{"formula": "lautite (AsCuS)", "xc": "SG4", "formation energy [eV/atom]": -0.14, "experiment": "formation enthalpy = -64.11 kJ/mol (298 K, EMF with Cu+ solid electrolyte)"}